Simulation summary

When bulk BP (zinc blende, F-43m) is measured, the band gap is 2.0 eV.
Q: What does DFT (PBE) give for the (110) surface of zinc-blende BP (F-43m) (8.0 Å film)?
A: The computed band gap is 0.55 eV.

Q: What does r2SCAN meta-GGA give for BaFeNiAl9 (P-6m2, #187)?
A: The computed band gap is 0.00 eV.

Q: What does DFT (PBEsol) give for InGaAlAs3(10-10) surface (P63mc, #186) (t_film = 3.5 Å)?
A: The computed band gap is 1.50 eV.

When bulk AlAs (F-43m) is measured, the band gap is 2.16 eV.
Task: estimate the WC result for NaCl-type AlAs(110) surface (t_film = 13.0 Å).
Answer: computed band gap 0.00 eV